beta-gallium monoselenide (space group P6₃/mmc)
functional: r2SCAN+D3(BJ)
theoretical smallest direct gap: 1.487 eV
expt.: smallest direct gap 1.97 eV (powder, diffuse reflectance)

rhombohedral GaInAsSb (space group R3m), under biaxial strain of +2% in the (101̄0) plane
functional: MACE-MPA-0 (machine-learned potential)
volume: 30.9 Å³ per atom

cubic caesium aluminate (space group Fd3̄m)
functional: GW (G₀W₀@PBE)
theoretical band gap: 6.69 eV

tetragonal trisodium orthovanadate (space group I4̄2m)
functional: GGA-PBEsol
remark: without LO-TO splitting
top optical phonon: 822 cm⁻¹

CaZn2P2 (space group P-3m1), +1% biaxial strain in the (0001) plane
functional: PBEsol0
theoretical smallest direct gap: 2.223 eV

titanium(III) nitride
functional: GGA-PBEsol
remark: without LO-TO splitting
top optical phonon: 535 cm⁻¹

1T-titanium(IV) selenide (space group P3̄m1), at 4 GPa
functional: PBE+D3(BJ)
lattice constant a: 3.415 Å
lattice constant c: 5.661 Å
density: 5.978 g/cm³
mean distance to the nearest neighbour: 2.516 Å
shortest distance from Ti to its first shell of neighbours: 2.516 Å
longest distance from Ti to its first shell of neighbours: 2.516 Å
expt.: TiSe2 (CdI2 type, P-3m1) at ambient pressure: a = 3.541, c = 5.986 Å; TiSe2 (hexagonal, P-3m1) at ambient pressure: density 5.26 g/cm³

orthorhombic VMoP₂ (space group Imm2)
functional: SCAN
remark: doubtful: it includes the strain energy of another functional's geometry
energy of formation: -0.75 eV per atom

rhombohedral Al₂YLaO₆ (space group R32), +2.4% [112̄0] uniaxial strain
functional: r²SCAN
remark: doubtful: the cells may differ in a second way, such as a distortion that only some of them made, so their differences needn't come from the stated change
theoretical smallest direct gap: 4.821 eV

rhombohedral Ga₂PbCeO₆ (space group R32), -1.5% [0001] uniaxial strain
functional: MACE-MPA-0 (machine-learned potential)
energy relative to the unstrained cell: 1.850 meV/atom
uniaxial stress, positive in tension: -3.256 GPa

trigonal AlSc₂N₃ (space group P3̄m1), +1.6% [0001] uniaxial strain
functional: GGA-PBE
energy relative to the unstrained cell: 3.414 meV/atom
uniaxial stress, positive in tension: 7.002 GPa

trigonal ZnMgSe₂ (space group P3m1), (0001)-plane biaxial strain: +1.6%, cell clamped out of plane
functional: HSE06@PBE
theoretical band gap: 2.51 eV

cubic NiFeO₂ (space group Fd3̄m)
functional: PET-OMat-S (machine-learned potential)
remark: not the ground state
shear modulus (Hill average): 35.43 GPa
Young's modulus (Hill average): 99.10 GPa
highest zone-centre vibration of the computed cell: 498.9 cm⁻¹
energy relative to the R-3m order: 0.486 meV/atom
Poisson's ratio (Hill average): 0.398
longitudinal speed of sound in a polycrystal: 5.874 km/s

rhombohedral La₂NP (space group R3̄m)
functional: PET-OMAD-S (machine-learned potential)
elastic constant C44: 47.04 GPa

B2NP (space group P-4m2)
functional: GGA-PBEsol
volume: 8.7 Å³ per atom

tetragonal Pb₅SeTe₄ (space group I4/mmm)
functional: WC
remark: doubtful: it includes the strain energy of another functional's geometry
energy of formation: -0.39 eV per atom